Simulation summary

With SCAN+rVV10, we obtain for TiCuAu intermetallic [P6/mmm] (1/1 superlattice) a formation energy of -0.30 eV/atom.
Calculations on NbMo2Co3 [P-6m2] with LDA (remark: doubtful: it includes the strain energy of another functional's geometry) yield a formation energy of 0.16 eV/atom.
Calculations on LaAg2Pb2 intermetallic [I4/mmm] with HSE (remark: doubtful: it includes the strain energy of another functional's geometry) yield a formation energy of -0.32 eV/atom.
Calculations on MnPd2Pt2Ni3 intermetallic [I4mm] (1/1 superlattice) with GGA-PBEsol yield a formation energy of -0.11 eV/atom.
With BEEF-vdW, we obtain for KNbO3 [Pm-3m] (remark: doubtful: it includes the strain energy of another functional's geometry) a formation energy of -2.56 eV/atom. As measured, KNbO3 (orthorhombic perovskite, Amm2) has a formation enthalpy of -1336 kJ/mol (powder, 298 K, oxide melt solution calorimetry with thermochemical cycle).
Calculations on the lutetium scandium selenide LuScSe4 [P4mm] (1/1 superlattice) with MS0 (remark: doubtful: it includes the strain energy of another functional's geometry) yield a formation energy of -1.43 eV/atom.
With r²SCAN, we obtain for Y3PTe2 [P-3m1] a formation energy of -1.71 eV/atom.
Calculations on the strontium palladium gallium silicide SrPd2GaSi [P4/nmm] with optB88-vdW (remark: doubtful: it includes the strain energy of another functional's geometry) yield a formation energy of -0.74 eV/atom.